Computed values

BaHo2ZnO5 [Pnma] by PBE+D3 (remark: of the electrons alone, at long wavelengths) → refractive index 2.13, birefringence 0.0246
phenacite (beryllium silicate), on the r2SCAN+rVV10 structure by r2SCAN (remark: of the electrons alone, at long wavelengths) → refractive index 1.66, birefringence 0.0144 [experiment: refractive index = 1.654 (phenacite, at 589 nm, single listed index), size of the birefringence = 0.016 (phenakite, single crystal, at 589 nm)]
perovskite gadolinium scandate by HSE06 (remark: of the electrons alone, at long wavelengths) → refractive index 2.05, birefringence 0.0503 [experiment: GdScO3 (Pnma): refractive index = 2.17 (film, ellipsometry at 400 nm)]
AlSb (aluminum antimonide) by r2SCAN (remark: of the electrons alone, at long wavelengths) → refractive index 3.20, birefringence 0.000 [experiment: refractive index = 3.4 (zincblende, 300 K)]
diamond (carbon) by LDA (remark: of the electrons alone, at long wavelengths) → refractive index 2.40, birefringence 0.000 [experiment: refractive index = 2.4173 (diamond, at 589 nm, 298 K); C (graphite, P63/mmc): size of the birefringence = 0.5 (single crystal)]
chalcopyrite silver gallium sulfide by HSE06 (remark: of the electrons alone, at long wavelengths) → refractive index 2.39, birefringence 0.0480 [experiment: refractive index = 2.4 (chalcopyrite, mid-infrared), size of the birefringence = 0.054 (at 10600 nm)]
rock-salt potassium fluoride by r2SCANh (remark: of the electrons alone, at long wavelengths) → refractive index 1.38, birefringence 0.000 [experiment: refractive index = 1.355 (extrapolated to infinite wavelength)]
monoclinic gallium oxide by B3LYP (remark: of the electrons alone, at long wavelengths) → refractive index 1.91, birefringence 0.0394 [experiment: refractive index = 1.95 (β, at 800 nm, approximate, anisotropy very small)]
brucite magnesium hydroxide [P-3m1] by HSEsol (remark: of the electrons alone, at long wavelengths) → refractive index 1.58, birefringence 0.00696 [experiment: refractive index = 1.58 (brucite, at 589 nm), size of the birefringence = 0.021 (brucite, optically positive)]
rock-salt NaF [Fm-3m] by r2SCAN0 (remark: of the electrons alone, at long wavelengths) → refractive index 1.32, birefringence 0.000 [experiment: refractive index = 1.32 (average index)]
FeBr2 (iron(II) bromide) [P-3m1] by PBEsol+U (remark: of the electrons alone, at long wavelengths, on the crystal relaxed again in that, with a U of 3.5 eV on Fe) → refractive index 2.03, birefringence 0.294
AlAs (aluminum arsenide) by PBE (remark: of the electrons alone, at long wavelengths) → refractive index 3.08, birefringence 0.000 [experiment: refractive index = 2.98 (at 870 nm)]
lithiophilite (lithium manganese phosphate) by HSE06 (remark: of the electrons alone, at long wavelengths) → refractive index 1.67, birefringence 0.0144 [experiment: refractive index = 1.669 (lithiophilite, at 589 nm, least principal value), size of the birefringence = 0.014 (lithiophilite, at 589 nm, approximate maximum birefringence)]
galena (PbS) [Fm-3m], on the r2SCAN+rVV10 structure by r2SCAN+rVV10 with independent particles and r2SCAN+rVV10's gap (remark: at long wavelengths) → refractive index 3.83, birefringence 0.000 [experiment: refractive index = 4 (at 10600 nm, 298 K)]
LiNb3O8 (lithium triniobate) [P2_1/c] by RPBE (remark: of the electrons alone, at long wavelengths) → refractive index 2.30, birefringence 0.141
Li2B4O7 (lithium tetraborate) [I4_1cd] by revPBE (remark: of the electrons alone, at long wavelengths) → refractive index 1.57, birefringence 0.0551 [experiment: refractive index = 1.552 (at 633 nm, along c), size of the birefringence = 0.055 (at 1014 nm)]